Computed values

CuInSSe (space group Cc); r2SCAN; formation energy: -0.61 eV per atom
CaCu4Mg2 (space group I4/mcm); PBEsol; volume: 16.9 Å³ per atom
MnZnTi2O6 (space group R3); BLYP; largest spin moment on one atom: 4.306 μB
Y2ScInN4 (space group C2/m); PBEsol; calculated widest gap near the Fermi level: 0.849 eV; calculated gap between filled and empty levels: 0.849 eV
In2Mg2SrZn2(11-20) (space group R-3m), film thickness 6.9 Å; GAM (remark: doubtful); density of states within about 0.2 eV of the Fermi level: 0.391 states/eV per atom
AlAu2BaSn (space group P4/nmm); r2SCAN (remark: doubtful: the k-mesh, or the interpolation on it, may be too coarse); lattice constant a: 4.712 Å; lattice constant c: 11.00 Å
CuNi5V2 (space group Cmmm); r2SCAN; mean distance from Cu to its 12 nearest neighbours: 2.499 Å
CuGa2Ni3Zr2(11-20) (space group P3m1), film thickness 4.1 Å; HSE06; density of states within about 0.2 eV of the Fermi level: 0.565 states/eV per atom
NbTi2TeSe5 (space group Cm); r2SCAN+rVV10; volume: 23.6 Å³ per atom
KNaRbSb (space group P-3m1); MACE-MPA-0 (machine-learned potential) (remark: without LO-TO splitting); highest zone-center phonon frequency: 144 cm⁻¹
Zn3SSe2 (space group I-4m2), (100) surface, 7.8 Å film; PET-MAD-S 1.6 (machine-learned potential); surface energy: 0.46 J/m²
orthorhombic AlO3Y; r2SCAN; volume: 10.2 Å³ per atom [measured: AlO3Y (P63/mmc): volume 12.34 Å³/atom (diffraction)]
K2SSe3SrZn2 (space group Cm); PBEsol+D3(BJ) (remark: doubtful: it includes the strain energy of another functional's geometry); formation energy: -1.23 eV per atom
A15 GeV3 (space group Pm-3n), molybdenum atom occupying a germanium lattice site, sublattice concentration 1/8; HSE06; substitution energy: 1.43 eV
Ag3ScZn2 (space group P63/mmc); PBEsol (remark: without LO-TO splitting); highest zone-center phonon frequency: 214 cm⁻¹
AgPRb2S4 (space group P-1); r2SCAN; volume: 27.7 Å³ per atom
C5Nb2Ta4(110) (space group C2/m), film thickness 4.5 Å; PBEsol; surface energy: 3.22 J/m²
Ir3Ni4PtSi8 (space group Pm), neutral nickel vacancy (site 2 of 4), 32-atom simulation cell, with respect to the elemental phases; r2SCAN; formation energy: 2.51 eV
ordered BaAu3Si0.5Ge0.5 (space group P4mm); r2SCAN; volume: 23.2 Å³ per atom
Bi2CaZn2(11-20) (space group P-3m1), film thickness 9.1 Å; vdW-DF3-opt2; ionization potential: 4.03 eV
Ir2MgRhY3Zn2 (space group Amm2); PBEsol; formation energy: -0.65 eV per atom
W3SiO8 (space group C222); SOGGA11; formation energy: -1.64 eV per atom
Ge6C (space group R3m), neutral Ge vacancy (site 2 of 12), 42-atom cell, C-rich; r2SCAN; formation energy: 2.47 eV
Al3CoNi3(110) (space group Imm2), film thickness 10.5 Å; PBEsol+DMFT; largest lasting moment of a d shell in the paramagnet: 0.812 μB; largest instantaneous moment of a d shell: 1.563 μB; mass enhancement of the quasiparticles: 1.864